First-principles data

* magnesium dicarbide (MgC$_{2}$) [P4$_{2}$/mnm, #136]: r2SCAN cell volume per atom 12.7 Å^3/atom
* Al$_{2}$NP [R3m, #160]: PBEsol+D3 cell volume per atom 14.9 Å^3/atom
* MgCd$_{2}$Se$_{3}$ [P3m1, #156]: PET-OMAD-S (machine-learned potential) cell volume per atom 27.5 Å^3/atom
* TaGe [P6$_{3}$/mmc, #194]: MACE-MPA-0 (machine-learned potential) cell volume per atom 21.8 Å^3/atom
* Mg$_{4}$Bi$_{2}$O [I4/mmm, #139]: MACE-MPA-0 (machine-learned potential) cell volume per atom 20.3 Å^3/atom
* Hg$_{2}$SnS$_{2}$Te [I4/mmm, #139]: PBEsol cell volume per atom 24.1 Å^3/atom
* LaAgBiF [P4/nmm, #129]: r2SCAN cell volume per atom 22.3 Å^3/atom
* W$_{2}$TiS$_{2}$Se$_{4}$ [P3m1, #156], uniaxial strain ε = -3.6% along [11$\bar{2}$0]: r²SCAN+D3(BJ) cell volume per atom 20.1 Å^3/atom
* SiSn [Pnnm, #58]: r2SCAN cell volume per atom 27.0 Å^3/atom
* AlBiO$_{3}$ [C2/m, #12], +2% equibiaxial strain in (001): AM05 cell volume per atom 12.5 Å^3/atom
* B19 WIr: vdW-DF3-opt1 cell volume per atom 14.9 Å^3/atom; vs observed: volume = 14.78 Å³/atom (diffraction)
* Sr$_{3}$Ga$_{2}$Cu$_{2}$O$_{5}$Se$_{2}$ [I4/mmm, #139]: r2SCAN cell volume per atom 15.0 Å^3/atom